DFT results

## Nb$_4$HgC$_2$As [P-6m2]
BEEF-vdW results
V/N: 15 Å3/atom

## CeAuGe [P63mc], -1.6% biaxial strain in the (11-20) plane
PET-OMat-S (machine-learned potential) results
V/N: 23 Å3/atom
measured: unstrained CeAuGe (P63mc): volume = 22.79 Å³/atom (diffraction)

## EuGe2-type barium disilicide, -2% uniaxial deformation along [1-100]
WC results
V/N: 25 Å3/atom
measured: unstrained BaSi2 (P-3m1): volume = 25.20 Å³/atom (diffraction)

## Cd5SSeTe3 [R3m, #160]
r2SCAN results
V/N: 32 Å3/atom